{"formula": "Ba₃Mg₂Zn", "sg": "P4/mmm, #123", "case": "substitutional Cd on the Zn site, 1-in-4 replacement", "xc": "HSE06", "average DOS within approximately ±0.4 eV of the Fermi level [states/eV per atom]": 0.787}
{"formula": "Ca₄Nb₄Sn₃Ge", "sg": "Amm2, #38", "xc": "vdW-DF2", "remark": "doubtful: it includes the strain energy of another functional's geometry", "energy of mixing ΔE_mix (reference states: CaNbGe and CaNbSn, both in space group I4/mmm) [meV per atom]": 7.457}
{"formula": "Fe₃Ge₂", "sg": "R3̄m, #166", "xc": "r2SCAN", "remark": "doubtful", "elastic modulus C44 [GPa]": 57.43, "VRH Poisson's ratio": 0.244, "speed of sound (longitudinal, polycrystalline) [km/s]": 5.430, "shear sound speed (polycrystalline) [km/s]": 3.159, "elastic Debye temperature θ_D [K]": 435.5}
{"formula": "Sn₂ZnO₃", "sg": "Pmn2₁, #31", "case": "neutral O monovacancy (next to 1 Sn and 2 Zn), 24-site supercell, all Δμ = 0 relative to the elemental phases", "xc": "HSE06", "remark": "doubtful: it includes the strain energy of another functional's geometry", "energy of formation [eV]": 3.79}
{"formula": "rubidium nickel tribromide (RbNiBr₃)", "sg": "P6₃/mmc, #194", "measured": "volume = 28.40 Å³/atom (diffraction)", "xc": "r2SCAN", "remark": "not the ground state", "cell volume per atom [Å3/atom]": 29.4}
{"formula": "InGaS3", "sg": "P61", "case": "Sn substituting for In, 1 in 6", "xc": "HSE06", "remark": "doubtful: it includes the strain energy of another functional's geometry", "substitutional energy [eV]": 1.47}
{"formula": "Y₈Ni₄Al₃Ga", "sg": "I4/mmm, #139", "xc": "BEEF-vdW", "remark": "doubtful: it includes the strain energy of another functional's geometry", "energy of mixing ΔE_mix (reference states: Y₂NiGa and Y₂NiAl, both in space group P4/mmm) [meV per atom]": 1.643}
{"formula": "Zr₂Ti₂BiSb", "sg": "I4mm, #107", "case": "(100) surface, 4.0 Å thick layer", "xc": "r2SCAN", "surface energy σ [J/m²]": 1.57}
{"formula": "Zn₆SiGe₂O₁₂", "sg": "P1, #1", "xc": "r2SCAN", "formation energy per atom [eV per atom]": -1.91}
{"formula": "Sc₂CoSi₂", "sg": "C2/m, #12", "xc": "r2SCAN", "cell volume per atom [Å3/atom]": 16.0}
{"formula": "Ta₃NbNi₂Si₄", "sg": "Cm, #8", "xc": "r2SCAN", "bulk modulus B_0 [GPa]": 229}
{"formula": "CaYRh4Sn2", "sg": "P-6m2", "xc": "HSE06", "average DOS within approximately ±0.2 eV of the Fermi level [states/eV per atom]": 0.478}
{"formula": "ε-Fe2N-type ditungsten carbide", "xc": "PBEsol", "average DOS within approximately ±0.4 eV of the Fermi level [states/eV per atom]": 0.548}
{"formula": "lanthanum titanium trioxide (LaTiO₃)", "sg": "C2/m, #12", "case": "(001) surface, 5.8 Å thick layer", "measured": "bulk LaTiO3 (orthorhombic perovskite, Pbnm, Pnma): band gap = 0.2 eV", "xc": "HSE06", "computed band gap [eV]": 0.55}
{"formula": "chalcopyrite copper gallium sulfide", "sg": "I4̄2d, #122", "case": "substitutional Pb on the Ga site, 1-in-8 replacement", "measured": "undoped CuGaS2 (chalcopyrite, I-42d): band gap = 2.43 eV (direct)", "xc": "N12", "computed widest DOS gap near the Fermi level E_F [eV]": 0.828, "computed electronic gap between occupied and empty levels [eV]": 0.000}
{"formula": "Ti₃GaAl₂", "case": "(100)-oriented slab, ~8 Å thick ({112} of the parent tetragonal lattice), outermost Al replaced by Sn", "xc": "PBEsol", "average distance from each atom to its closest neighbor [Å]": 2.750, "geometric thickness (center to center of the outermost atoms) [Å]": 7.642, "substituent–host nearest-neighbor distance in the film [Å]": 2.827}
{"formula": "aluminum (Al)", "sg": "P31m, #157", "case": "substitutional Hg (site 1 of 4), 1-in-54 replacement", "xc": "LDA", "average DOS within approximately ±0.4 eV of the Fermi level [states/eV per atom]": 0.444}
{"formula": "HfRhSi", "sg": "Pnma, #62", "xc": "PBEsol", "formation energy per atom [eV per atom]": -1.12}
{"formula": "SrCoGe₂", "sg": "R3̄m, #166", "xc": "r2SCAN", "computed band gap [eV]": 0.00}
{"formula": "Pt₂Al", "sg": "Pnma, #62", "xc": "vdW-DF2", "average DOS within approximately ±0.4 eV of the Fermi level [states/eV per atom]": 0.358}
{"formula": "Mn₃Co₃Si₂", "sg": "R3m, #160", "case": "(112̄0) surface, 3.9 Å thick layer", "xc": "PBEsol", "remark": "doubtful: the cells may be in different spin or electronic states, so their differences needn't come from the stated change", "surface energy σ [J/m²]": 2.54}
{"formula": "Pt2AuSn6", "sg": "P-31m", "xc": "LDA", "average DOS within approximately ±0.2 eV of the Fermi level [states/eV per atom]": 0.412}
{"formula": "YPd₃Au₄", "sg": "I4/mmm, #139", "case": "(100) surface, 4.1 Å thick layer", "xc": "HSE06", "computed band gap [eV]": 0.00}
{"formula": "CdHg₂Zn₂S₅", "sg": "R3m, #160", "xc": "PET-OMat-S (machine-learned potential)", "VRH shear modulus G [GPa]": 20.84, "Hill Young's modulus E_H [GPa]": 55.61, "elastic modulus C11 [GPa]": 80.11, "elastic modulus C12 [GPa]": 41.45, "elastic modulus C13 [GPa]": 39.36, "elastic modulus C33 [GPa]": 106.5}
{"formula": "GdPdBi", "case": "(110) film, about 12 Å thick", "xc": "HSE06", "net magnetic moment μ [μ_B/atom]": 2.34}
{"formula": "Ti₃Ru₄Al", "sg": "I4/mmm, #139", "case": "(100) surface, 8.6 Å thick layer", "xc": "r²SCAN+D3(BJ)-ATM", "average DOS within approximately ±0.2 eV of the Fermi level [states/eV per atom]": 0.601}
{"formula": "Sc₃CoAg₂", "sg": "Cmmm, #65", "case": "(010) surface, 13.7 Å thick layer", "xc": "PBEsol", "average DOS within approximately ±0.2 eV of the Fermi level [states/eV per atom]": 0.805}
{"formula": "ScAuIn", "sg": "P63/mmc", "xc": "PET-OMat-S (machine-learned potential)", "bulk modulus B_0 [GPa]": 83}
{"formula": "FrLi₂As", "sg": "Pmmn, #59", "xc": "BLYP", "elastic Debye temperature θ_D [K]": 147.0}
{"formula": "CoSi", "sg": "C2/m", "measured": "CoSi (FeSi type, P213): formation enthalpy = -24 kcal/mol", "xc": "PET-OMat-S (machine-learned potential)", "formation energy per atom [eV per atom]": -0.48}
{"formula": "LaSnO", "sg": "P4/nmm, #129", "xc": "SevenNet-0 (machine-learned potential)", "cell volume per atom [Å3/atom]": 23.5}
{"formula": "BeZn₃Se₄", "sg": "P4̄3m, #215", "case": "substitutional Sb on the Zn site, 1-in-12 replacement", "xc": "HSE06", "computed electronic gap between occupied and empty levels [eV]": 1.052, "net spin magnetization integrated over the cell [Bohr magnetons]": 1, "maximum atom-resolved spin moment [Bohr magnetons]": 0.337}